Calculated properties

At the r2SCAN+rVV10 level, SnMoSe4 (P3m1) shows a density of 6.214 g/cm3, an average distance from each atom to its closest neighbor of 2.625 Å, a unit-cell edge length a of 3.624 Å, a c lattice constant of 12.47 Å and an average distance from the Se site to its 3 nearest neighbors of 2.626 Å.
At the rev-vdW-DF2 level, trigonal Sn7SiC8 (P3m1, trigonal) shows a density of 6.189 g/cm3, an average distance from each atom to its closest neighbor of 2.059 Å, a unit-cell edge length a of 3.212 Å, a c lattice constant of 28.69 Å and a Sn-site bond distance averaged over the first neighbor shell of 2.141 Å.
According to LDA, fcc Rh has a density of 12.92 g/cm3, an average distance from each atom to its closest neighbor of 2.655 Å, a unit-cell edge length a of 3.754 Å and an average distance from the Rh site to its 12 nearest neighbors of 2.655 Å. Experiment gives it a density of 12.41 g/cm³ (ccp, 293 K) and a = 3.796 Å (fcc, 293 K).
According to PBE+D3(BJ), trigonal TiSSe (P-3m1, trigonal) has a density of 4.444 g/cm3, an average distance from each atom to its closest neighbor of 2.467 Å, a unit-cell edge length a of 3.381 Å, a c lattice constant of 12.00 Å and an average distance from the Ti site to its 6 nearest neighbors of 2.495 Å.
At the PBEsol level, Ti2Ru2CN (I-4m2) shows a density of 7.844 g/cm3, an average distance from each atom to its closest neighbor of 2.029 Å, a unit-cell edge length a of 4.168 Å, a c lattice constant of 7.894 Å and an average distance from the Ru site to its 3 nearest neighbors of 2.080 Å.
According to PBE, ScNiP (Pnma) has a density of 5.302 g/cm3, an average distance from each atom to its closest neighbor of 2.445 Å, a unit-cell edge length a of 6.347 Å, a length of lattice vector b of 3.743 Å, a c lattice constant of 7.100 Å and an average distance from the Sc site to its 13 nearest neighbors of 2.857 Å.
At the PBEsol level, rhombohedral Li2I3 (R-3c, rhombohedral) (at 4 GPa) shows a density of 5.287 g/cm3, an average distance from each atom to its closest neighbor of 2.766 Å, a shortest Li–neighbor distance in the first coordination shell of 2.766 Å, a maximum first-shell Li–neighbour separation r_max of 3.354 Å and a relative change in volume ΔV/V0 of -13.79 %.
According to PBEsol, tetragonal ZrS2 (P4_2/nmc, tetragonal) has a density of 4.293 g/cm3, an average distance from each atom to its closest neighbor of 2.538 Å, a unit-cell edge length a of 4.369 Å, a c lattice constant of 6.296 Å and a shortest Zr–X distance (X any atom) of 2.538 Å. When ZrS2 (C6 (CdI2 type), P-3m1) is measured, the density is 3.87 g/cm³ (298 K).
At the PBEsol level, hexagonal TaN (P6_3mc, hexagonal) shows a density of 12.67 g/cm3, an average distance from each atom to its closest neighbor of 1.965 Å, a unit-cell edge length a of 3.122 Å, a c lattice constant of 6.053 Å and an average distance from the Ta site to its 4 nearest neighbors of 2.060 Å. Experimentally, TaN (phase not stated) has a density of 14.1 g/cm³ (X-ray density).
At the PBE level, tetragonal Ta2GeC (P-4m2, tetragonal) shows a density of 9.750 g/cm3, an average distance from each atom to its closest neighbor of 2.196 Å, a unit-cell edge length a of 3.666 Å, a c lattice constant of 5.658 Å and an average distance from the Ta site to its 2 nearest neighbors of 2.039 Å.
According to PBEsol, trigonal Al2GaNSb2 (P3m1, trigonal) has a density of 4.641 g/cm3, an average distance from each atom to its closest neighbor of 2.299 Å, a unit-cell edge length a of 3.963 Å, a c lattice constant of 10.03 Å and an average distance from the Sb site to its 4 nearest neighbors of 2.609 Å.
According to PBEsol, tetragonal MnAuNiIn (P4_2/mmc, tetragonal) has a density of 11.58 g/cm3 and an average distance from each atom to its closest neighbor of 2.760 Å.
At the PBEsol level, cubic Laves phase Au2Pb shows a density of 15.88 g/cm3, an average distance from each atom to its closest neighbor of 2.973 Å, a unit-cell edge length a of 7.952 Å and an average distance from the Pb site to its 16 nearest neighbors of 3.334 Å. Measurements on it find a = 7.911 Å (cubic Laves phase, 300 K, powder X-ray diffraction).
According to LDA, orthorhombic Hf2WMoO8 (Cmmm, orthorhombic) has a density of 9.079 g/cm3, an average distance from each atom to its closest neighbor of 1.994 Å, a unit-cell edge length a of 6.706 Å, a length of lattice vector b of 6.824 Å, a c lattice constant of 6.113 Å and an average distance from the Mo site to its 6 nearest neighbors of 2.070 Å.
At the PBE+D3(BJ) level, hexagonal AlB3Sb4 (P-6m2, hexagonal) shows a density of 4.689 g/cm3, an average distance from each atom to its closest neighbor of 2.290 Å, a unit-cell edge length a of 3.950 Å, a c lattice constant of 14.32 Å and an average distance from the Sb site to its 3 nearest neighbors of 2.290 Å.
According to rVV10, GeBi4Te7 (P-3m1) has a density of 7.169 g/cm3, an average distance from each atom to its closest neighbor of 3.122 Å, a unit-cell edge length a of 4.459 Å, a c lattice constant of 24.24 Å and an average distance from the Bi site to its 6 nearest neighbors of 3.217 Å. Experimentally, it has a density of 7.61 g/cm³ (hexagonal) and a = 4.352, c = 23.925 Å (hexagonal).
According to PBEsol, half-Heusler LuNiSb has a density of 10.02 g/cm3, an average distance from each atom to its closest neighbor of 2.674 Å, a unit-cell edge length a of 6.176 Å and an average distance from the Lu site to its 4 nearest neighbors of 2.674 Å. Experiment gives it a = 6.226 Å (295 K, powder X-ray diffraction).
At the PBEsol level, rhombohedral AlB4Sb5 (R3m, rhombohedral) shows a density of 5.691 g/cm3, an average distance from each atom to its closest neighbor of 2.303 Å, a unit-cell edge length a of 3.781 Å, a c lattice constant of 47.99 Å and a Sb-site bond distance averaged over the first neighbor shell of 2.295 Å.
At the PBE level, rhombohedral Hg4ZnS2Te3 (R3m, rhombohedral) shows a density of 6.970 g/cm3, an average distance from each atom to its closest neighbor of 2.671 Å, a unit-cell edge length a of 4.454 Å, a c lattice constant of 54.69 Å and an average distance from the Hg site to its 4 nearest neighbors of 2.744 Å.
At the PBEsol level, rhombohedral AuPAsCl (R3m, rhombohedral) shows a density of 6.512 g/cm3, an average distance from each atom to its closest neighbor of 2.552 Å, a unit-cell edge length a of 3.932 Å, a c lattice constant of 19.33 Å and an average distance from the P site to its 7 nearest neighbors of 2.725 Å.
According to PBEsol, cubic Eu3Pd4In4 (I-43m, cubic) has a density of 8.427 g/cm3, an average distance from each atom to its closest neighbor of 2.751 Å, a unit-cell edge length a of 8.085 Å and an average distance from the Pd site to its 7 nearest neighbors of 2.730 Å.
According to PBE, trigonal CrTi2N3 (P-3m1, trigonal) has a density of 5.633 g/cm3, an average distance from each atom to its closest neighbor of 2.097 Å, a unit-cell edge length a of 2.999 Å, a c lattice constant of 7.181 Å and an average distance from the Cr site to its 6 nearest neighbors of 2.074 Å.
According to PBEsol, tetragonal AlGaN2 (P4/mmm, tetragonal) has a density of 5.840 g/cm3, an average distance from each atom to its closest neighbor of 2.069 Å, a unit-cell edge length a of 2.926 Å, a c lattice constant of 4.142 Å and an average distance from the Al site to its 6 nearest neighbors of 2.070 Å.
According to PBE+D3(BJ), hexagonal MoReSe4 (P-6m2, hexagonal) has a density of 8.527 g/cm3, an average distance from each atom to its closest neighbor of 2.527 Å, a unit-cell edge length a of 3.262 Å, a c lattice constant of 12.64 Å and an average distance from the Mo site to its 6 nearest neighbors of 2.527 Å.
According to PBEsol, BiInGa2O6 (P-3m1) has a density of 7.453 g/cm3, an average distance from each atom to its closest neighbor of 2.012 Å, a unit-cell edge length a of 3.428 Å, a c lattice constant of 12.24 Å and an average distance from the Bi site to its 6 nearest neighbors of 2.345 Å.
According to r²SCAN, post-perovskite CaRhO3 has a density of 5.689 g/cm3, an average distance from each atom to its closest neighbor of 2.062 Å, a unit-cell edge length a of 3.114 Å, a length of lattice vector b of 9.816 Å, a c lattice constant of 7.295 Å and an average distance from the Rh site to its 6 nearest neighbors of 2.008 Å. Measurements on it find a = 3.101, b = 9.855, c = 7.264 Å (powder X-ray diffraction, on the paper's own axes).
At the PBE level, Hg3SeTe2 (P3m1) shows a density of 7.438 g/cm3, an average distance from each atom to its closest neighbor of 2.796 Å, a unit-cell edge length a of 4.621 Å, a c lattice constant of 11.30 Å and an average distance from the Hg site to its 4 nearest neighbors of 2.829 Å.
According to r²SCAN, Na2PtSi2 (P-3m1) has a density of 3.447 g/cm3, an average distance from each atom to its closest neighbor of 2.533 Å, a unit-cell edge length a of 5.012 Å, a c lattice constant of 6.582 Å and an average distance from the Na site to its 6 nearest neighbors of 3.101 Å.
At the LDA level, Ag2YInSe4 (I-4) shows a density of 5.576 g/cm3, an average distance from each atom to its closest neighbor of 2.594 Å, a unit-cell edge length a of 5.963 Å, a c lattice constant of 12.32 Å and an average distance from the Se site to its 4 nearest neighbors of 2.612 Å.
According to PBE+D3(BJ), hexagonal WS3 (P6/mmm, hexagonal) has a density of 4.243 g/cm3, an average distance from each atom to its closest neighbor of 2.330 Å, a unit-cell edge length a of 9.039 Å, a c lattice constant of 4.646 Å and a shortest W–X distance (X any atom) of 2.323 Å.
At the PBEsol level, β-Co (spins alternating (001) planes) shows a density of 9.948 g/cm3 and an average distance from each atom to its closest neighbor of 2.405 Å. In the lab, Co (fcc, Fm-3m) shows a density of 8.8 g/cm³ (298 K).
At the r²SCAN level, rhombohedral C3Si7 (R3m, rhombohedral) shows a density of 2.840 g/cm3, an average distance from each atom to its closest neighbor of 1.980 Å, a unit-cell edge length a of 3.306 Å, a c lattice constant of 43.12 Å and an average distance from the C site to its 4 nearest neighbors of 1.970 Å.